With BLYP, we obtain for EuBiW$_{2}$O$_{9}$ (#62) a magnetic moment of 0.46 μB/atom.
In experiments on Cd4As2Br3 (Pa-3), the volume is 27.95 Å³/atom (150 K, diffraction). With optB88-vdW, we obtain for Cd$_{4}$As$_{2}$Br$_{3}$ (#205) a volume of 29.0 Å³/atom.
Calculations on diaspore (AlO(OH)) (Pnma) with HSE06 yield an elastic constant C33 of 259 GPa, an elastic constant C44 of 99.3 GPa and an elastic constant C66 of 130 GPa.
Measurements on FeAl2O4 (Fd-3m) find a formation enthalpy of -470 kcal/mol (298 K). Calculations on FeAl$_{2}$O$_{4}$ spinel with revPBE yield a formation energy of -2.23 eV/atom.
Calculations on orthorhombic perovskite NdScO$_{3}$ with r²SCANh yield an elastic constant C33 of 300 GPa, an elastic constant C44 of 92.5 GPa and an elastic constant C66 of 110 GPa.
With MS2, we obtain for BaLa$_{2}$In$_{2}$S$_{7}$ (#55) a lattice constant a of 11.646 Å, a lattice constant b of 12.427 Å and a lattice constant c of 4.071 Å.
Measurements on LaAu (Pnma) find a = 7.605 Å (single crystal, 295 K, single-crystal X-ray diffraction, on the paper's own axes). With optB86b-vdW, we obtain for LaAu (#62) a lattice constant a of 7.531 Å, a lattice constant b of 4.854 Å and a lattice constant c of 5.918 Å.
In the lab, CoTiO3 (R-3) shows a = 5.066, c = 13.918 Å (ilmenite type, 298 K, X-ray diffraction). Calculations on CoTiO$_{3}$ (#148) with PBEsol yield a lattice constant a of 4.986 Å and a lattice constant c of 13.818 Å.
Calculations on cubic CsPbCl3 (Pm-3m) with r²SCAN yield a formation energy of -1.76 eV/atom.
Measurements on PtPb (P63/mmc) find a = 4.25, c = 5.46 Å (NiAs type (B8)). With revTPSS, we obtain for NiAs-type PtPb a lattice constant a of 4.300 Å and a lattice constant c of 5.475 Å.
In the lab, CoCO3 (R-3c) shows a = 4.658, c = 14.958 Å (calcite type (cobalticalcite), 299 K, X-ray diffraction). With r²SCAN0, we obtain for CoCO$_{3}$ (#167) a lattice constant a of 4.637 Å and a lattice constant c of 14.842 Å.
With HSEsol, we obtain for black orthorhombic CsPbI$_{3}$ a calculated band gap of 2.16 eV.
In the lab, ZrS3 (P21/m) shows a highest zone-centre phonon of 527 cm⁻¹ (monoclinic ZrS3 type, Raman spectroscopy). Calculations on ZrS$_{3}$ (#11) with r²SCAN+rVV10 (remark: without LO-TO splitting) yield a highest zone-center phonon of 537 cm-1.
Measurements on TiS3 (P21/m) find a volume of 18.12 Å³/atom (293 K, diffraction). With r²SCANh, we obtain for TiS$_{3}$ (#11) a volume of 19.2 Å³/atom.
With optB86b-vdW, we obtain for Ba3Bi2TeO9 (P-3c1) a formation energy of -2.10 eV/atom.
Calculations on PbFeO(BO3) (Pnma) with HSEsol yield a calculated band gap of 3.46 eV.